{"formula": "ordered Hf0.5Zr0.5O2", "sg": "I-4m2", "xc": "PET-OMat-S (machine-learned potential)", "C44 [GPa]": 33.41}
{"formula": "AuBiAsCl", "sg": "R3m", "xc": "MACE-MPA-0 (machine-learned potential)", "remark": "doubtful: it relaxed to a cell whose proportions differ from the given one's by over 8%", "C44 [GPa]": 4.00, "VRH Poisson's ratio": 0.350, "polycrystalline P-wave velocity [km/s]": 2.085, "v_t (polycrystal) [km/s]": 1.003, "Debye temperature from elastic constants [K]": 107.1}
{"formula": "Ti", "sg": "Fm-3m", "xc": "AM05", "C44 [GPa]": 59.93, "VRH Poisson's ratio": 0.347, "polycrystalline P-wave velocity [km/s]": 5.856, "v_t (polycrystal) [km/s]": 2.834, "Debye temperature from elastic constants [K]": 371.3, "lab value": "Ti (P63/mmc): Poisson's ratio 0.34 (>99% pure), transverse speed of sound 3125 m/s (298 K); Ti (phase not stated): longitudinal speed of sound 6070 m/s (polycrystal, 293 K, isotropic, unbounded solid), Debye temperature 420 K (low temperature limit)"}
{"formula": "MgGeAs2", "sg": "I-42d", "case": "on the lattice of MgSiAs2", "xc": "MACE-MPA-0 (machine-learned potential)", "C44 [GPa]": 30.15, "VRH Poisson's ratio": 0.385, "polycrystalline P-wave velocity [km/s]": 4.682, "v_t (polycrystal) [km/s]": 2.022, "Debye temperature from elastic constants [K]": 235.6}
{"formula": "Cd6S3Se2Te", "sg": "P4/mmm", "xc": "PET-MAD-S 1.6 (machine-learned potential)", "C44 [GPa]": 28.50}
{"formula": "cubic Li2S", "xc": "r2SCAN+D3(BJ)", "C44 [GPa]": 37.54, "VRH Poisson's ratio": 0.175, "polycrystalline P-wave velocity [km/s]": 7.388, "v_t (polycrystal) [km/s]": 4.636, "Debye temperature from elastic constants [K]": 614.8}
{"formula": "LaYGa2O6", "sg": "P4/mmm", "case": "keeping the LaYAl2O6 lattice", "xc": "SevenNet-0 (machine-learned potential)", "C44 [GPa]": 81.72}
{"formula": "FeCo9", "sg": "P-6m2", "xc": "MEAM (force field)", "C44 [GPa]": 69.19}
{"formula": "CuCd2ZnO4", "sg": "P3m1", "xc": "MACE-MPA-0 (machine-learned potential)", "C44 [GPa]": 15.14}
{"formula": "ordered In0.25Ga0.75Se0.5S0.5", "sg": "P3m1", "xc": "MACE-MPA-0+D3(BJ) (machine-learned potential)", "C44 [GPa]": 14.36}
{"formula": "Cu2GaAl2", "sg": "P3m1", "xc": "PET-OMat-S (machine-learned potential)", "C44 [GPa]": 24.80}
{"formula": "Ge3C", "sg": "P-6m2", "xc": "PET-OMat-S (machine-learned potential)", "C44 [GPa]": 38.80}
{"formula": "Gd2O3", "sg": "P-4m2", "xc": "r2SCAN", "C44 [GPa]": 27.75, "maximum local spin moment [Bohr magnetons]": 6.836, "VRH Poisson's ratio": 0.319, "polycrystalline P-wave velocity [km/s]": 4.860, "v_t (polycrystal) [km/s]": 2.507, "Debye temperature from elastic constants [K]": 329.5, "lab value": "Gd2O3 (C2/m): Debye temperature 362 K (polycrystal, from elastic constants, sonic resonance); Gd2O3 (cubic, Ia-3): Poisson's ratio 0.276 (293 K)"}
{"formula": "VCoSi", "sg": "P-62m", "xc": "PET-OMat-S (machine-learned potential)", "C44 [GPa]": 130.3, "VRH Poisson's ratio": 0.282, "polycrystalline P-wave velocity [km/s]": 7.187, "v_t (polycrystal) [km/s]": 3.963, "Debye temperature from elastic constants [K]": 572.6}
{"formula": "ScTaO4", "sg": "I41md", "xc": "PET-OMat-S (machine-learned potential)", "C44 [GPa]": 93.33, "VRH Poisson's ratio": 0.297, "polycrystalline P-wave velocity [km/s]": 6.895, "v_t (polycrystal) [km/s]": 3.707, "Debye temperature from elastic constants [K]": 535.8}
{"formula": "ordered In0.5Ga0.25Al0.25Sb", "sg": "P-4m2", "xc": "SevenNet-l3i5 (machine-learned potential)", "C44 [GPa]": 17.41, "VRH Poisson's ratio": 0.318, "empirical Vickers hardness estimate [GPa]": 2.232, "polycrystalline P-wave velocity [km/s]": 3.299, "v_t (polycrystal) [km/s]": 1.704, "Debye temperature from elastic constants [K]": 176.8}